Computed values

Formula; Symmetry; System; Functional; Cell volume per atom [A^3/atom]; experiment
murdochite-type Ni6MnO8; Fm-3m; -; r²SCAN; 9; volume 9.60 Å³/atom (diffraction)
rhombohedral MgPd5; R32; -; r²SCAN; 15; -
tetragonal Nd3In4Ge; I4/mcm; non-spin-polarized; r²SCAN; 27; -
orthorhombic CaMg3Au2; Pmc21; -; r²SCAN; 22; -
orthorhombic MnGa2O4; Imma; -; r2SCAN+U; 11; -
GdMnO3; Pnma; -; r2SCAN+U; 12; volume 11.59 Å³/atom (diffraction)
triclinic CuSnF6; P-1; -; r2SCAN+U; 13; volume 13.44 Å³/atom (diffraction)
Bi4As3Se; Pm; -; r2SCAN+rVV10; 28; -
defect chalcopyrite HgGa2Se4; -; -; r²SCAN; 26; -
X2-Y2SiO5; C2/c; -; HSE06; 13; volume 13.32 Å³/atom (diffraction)
AgGaSnS4; I-4; -; r2SCANh; 24; -
β-Li3TaO4; -; -; r²SCAN; 9; volume 9.43 Å³/atom (293 K, diffraction)
rhombohedral ZnAlPS; R3m; -; r²SCAN; 20; -
rhombohedral CaGeF6; R-3; -; r²SCAN; 14; -
orthorhombic Ca7Pd2Au2; Imm2; -; r²SCAN; 28; -
HoFe6Ga6; Immm; -; r²SCAN; 14; -
trigonal As3Te2S; P-3m1; -; vdW-DF-cx; 24; -
Y2Rh3Ga5; Ibam; -; r²SCAN; 18; -
Hf2MoIr; Fm-3m; -; r²SCAN; 17; -
Nb5Se2; I4/mmm; -; vdW-DF3-opt2; 19; -
YNiO3; Pnma; -; r²SCAN; 10; -
cubic Ca3ZnO; Pm-3m; -; r2SCAN+rVV10; 22; -
Ni3Cu; Pm-3m; -; r²SCAN; 11; -
monoclinic LaMoO4; P21/c; -; r²SCAN; 18; -